Zr3N2 in R-3c, (10-10) in-plane biaxial strain of -0.5%; r²SCAN; atomic volume 14.4 Å³/atom
La3Si2N3O4 in I-4m2; PBE; average electron effective mass 0.53 m_e
Ga4Ni3Pt in R3, (0001) in-plane biaxial strain of +1.5%, no out-of-plane cell relaxation; PBEsol; DOS within ~0.2 eV of E_F 0.340 states/eV per atom
Co6WTa in P-6m2, (10-10) in-plane biaxial strain of +2%; PBE; lattice constant c 4.207 angstrom; ρ 12.35 g/cm^3; avg. NN distance r_NN 2.485 angstrom; distance from tantalum to the closest atom in its first coordination shell 2.549 angstrom; longest Ta–X distance (X = first-shell neighbor) 2.621 angstrom; lattice strain perpendicular to the (10-10) planes -1.402 %
NbVS2Se2 in P3m1, constrained to the MoNbS2Se2 lattice; vdW-DF-cx; DOS within ~0.2 eV of E_F 0.671 states/eV per atom; spin polarization ratio near the Fermi energy -18.83 %; maximum atom-resolved spin moment 0.785 μB
2H-WSSe in P63mc, (0001) in-plane biaxial strain of -1%; PBE+D3(BJ); lattice parameter a 3.183 angstrom; lattice constant c 12.48 angstrom; ρ 8.942 g/cm^3; avg. NN distance r_NN 2.445 angstrom; distance from sulfur to the closest atom in its first coordination shell 2.405 angstrom; longest S–X distance (X = first-shell neighbor) 2.405 angstrom
Ca2TiSnO6 in P4/mmm; r2SCAN+rVV10 (remark: doubtful: it includes the strain energy of another functional's geometry); ΔH_f -2.95 eV atom⁻¹
ε-titanium(II) hydride; PBEsol; lattice parameter a 3.176 angstrom; lattice constant c 4.139 angstrom; ρ 3.967 g/cm^3; avg. NN distance r_NN 1.895 angstrom; vs lab value: a = 4.44 Å (ε, face-centred tetragonal, face-centred tetragonal cell, cathodically formed hydride layer), density = 3.9 g/cm³ (tetragonal)
rock-salt zirconium(III) nitride; PBEsol; DOS within ~0.2 eV of E_F 0.324 states/eV per atom; average v_F 10.42 10⁵ m/s
RuZrSr2O6 in I4/m; r²SCAN; total magnetic moment per atom 0.20 μ_B/atom
V2NbHfO8 in C2/m, (100) in-plane biaxial strain of -1.2%; PBE; atomic volume 11.2 Å³/atom
Zn3Zr in Fm-3m; PET-MAD-S 1.6 (machine-learned potential); elastic stiffness constant C44 24.00 GPa; ν (Hill average) 0.373; isotropic aggregate V_P 4.072 km/s; polycrystalline transverse sound velocity 1.835 km/s; Debye characteristic temperature from elastic data 244.6 K
HgPb2Cl6 in I4/mmm; PBEsol; atomic volume 26.7 Å³/atom
W3TiS2Se6 in Pm; GFN1-xTB (tight binding); atomic volume 18.2 Å³/atom
SnSSe, two-dimensional (2D) nanosheet; PBE (remark: doubtful); electron affinity χ 6.16 eV
AlBN2 in P3m1, -2.4% biaxial strain in the (0001) plane; GW (G0W0@PBEsol); calculated smallest direct gap 6.728 eV
ordered AlAs0.5Sb0.5 in R3m; optB88-vdW; atomic volume 26.9 Å³/atom
PtHfS4 in P2/m, (001) in-plane biaxial strain of +0.8%; LDA (VWN) (remark: doubtful: it includes the strain energy of another functional's geometry); elastic strain energy 3.202 meV per atom
ordered InSe0.5S0.5 in P-6m2, (0001) in-plane biaxial strain of +1%; r2SCAN+D3(BJ); average electron effective mass 0.14 m_e
IrRhPd2 in C2/m, -3% uniaxial strain along [001]; PBEsol; lattice parameter a 9.042 angstrom; unit-cell edge length b 2.753 angstrom; lattice constant c 4.558 angstrom; ρ 15.12 g/cm^3; avg. NN distance r_NN 2.660 angstrom; distance from palladium to the closest atom in its first coordination shell 2.658 angstrom
NbMoN2 in Pmm2; WC; DOS within ~0.2 eV of E_F 0.407 states/eV per atom; average v_F 4.423 10⁵ m/s
titanium(IV) oxide-II in Pbcn; PET-OMat-S (machine-learned potential); K_0 200 GPa; vs lab value: bulk modulus = 206 GPa (quasi-hydrostatic compression in a laser-heated diamond anvil cell)
VTaLi2O6 in R3; GW (G0W0@PBE); calculated electronic band gap 4.10 eV
AlGa2In2As5 in R3m, R3m atomic arrangement with 29% mixed pairs; r²SCAN; energy per atom referenced to the R3m-ordered phase with 43% unlike pairs -1.811 meV per atom
Sn2AuAg5 in Amm2; PBE (remark: doubtful: it includes the strain energy of another functional's geometry); ΔH_f -0.01 eV atom⁻¹
KLiTa2O6 in R32; PBEsol; m_h* (harmonic average over directions) 2.037 m_e
WO2 in P21/c, on the lattice of ZrO2; PBE; calculated electronic band gap 0.00 eV
BaSrHgAs2 in P3m1, +4.5% uniaxial strain along [1-100]; PBEsol; calculated electronic band gap 0.00 eV
AuAgSn2 in P3m1; r²SCAN; DOS within ~0.4 eV of E_F 0.341 states/eV per atom
ordered Zr0.75Ti0.25O2 in I-42m, (001) in-plane biaxial strain of -0.75%; rigid-ion Morse (force field); atomic volume 11.1 Å³/atom
ordered Si0.5Ge0.5 in Amm2, (100) in-plane biaxial strain of -1.2%; PET-MAD-S 1.6 (machine-learned potential) (remark: without LO-TO splitting); highest optical phonon frequency at Γ 481 cm-1; vs lab value: Si0.5Ge0.5 (diamond-type random alloy, Fd-3m): highest zone-centre phonon = 490 cm⁻¹ (film, 300 K, Raman scattering)
Ta3S5Te, two-dimensional (2D) nanosheet, under an in-plane biaxial strain of +1%; PBE; avg. NN distance r_NN 2.482 angstrom; thickness d from the bottommost to the topmost atom 3.470 angstrom; distance from tantalum to the closest atom in its first coordination shell 2.378 angstrom; longest Ta–X distance (X = first-shell neighbor) 2.597 angstrom